Crystal  Space group  System  Theory  Remark  Result  measured
BaSrZr2O6  Cmcm  -1.6% biaxial strain in the (001) plane  mBJ  -  electron effective mass m* 0.67 m₀  -
MnVAs2Br2  Pm  -  SevenNet-0 (machine-learned potential)  doubtful: it relaxed to a cell whose proportions differ from the given one's by over 8%  compression modulus 38 GPa  -
cubic Sn3SiC4  P-43m, no. 215  -  RPBE  -  electron effective mass m* 0.45 m₀  -
tetragonal MoGeSi  I4mm, no. 107  +2% biaxial strain in the (001) plane, other dimensions held  PBEsol  -  mean NN distance 2.629 Å; smallest first-neighbour distance of silicon 2.612 Å; longest Si–neighbour distance in the first coordination sphere 2.736 Å  -
Y2Fe17C  C2/m  -  PBE  -  heat of formation 0.0 eV atom⁻¹  -
tetragonal AlBa2NbO6  P4/mmm, no. 123  -  MACE-MPA-0 (machine-learned potential)  -  min. optical phonon freq. at Γ (imag. as negative) 61.02 cm⁻¹  -
VZrS2Se2  -  two-dimensional (2D) nanosheet  LDA  -  net magnetic moment μ 0.2 μB/atom  -
tetragonal MoTiN2  P4/mmm, no. 123  -  r2SCAN+rVV10  doubtful  density of states within about 0.2 eV of the Fermi energy 0.568 states/eV per atom  -
cubic Sr3VO4  Pm-3m, no. 221  -  PBEsol  doubtful  largest local magnetic moment (spin contribution) 2.376 μ_B  -
B32 sodium thallide  -  +2% biaxial strain in the (110) plane  PET-MAD-S 1.6 (machine-learned potential)  -  volume per atom 27 Å³/atom  unstrained NaTl (Fd-3m): volume = 25.97 Å³/atom (diffraction)
GeSn3O4  -  two-dimensional (2D) nanosheet  HSE06@PBE  -  calculated minimum direct energy gap 3.592 eV  -
rhombohedral GaCrO3  R3c, no. 161  on the lattice of InCrO3  PBE+U  -  calculated Eg 2.1 eV  -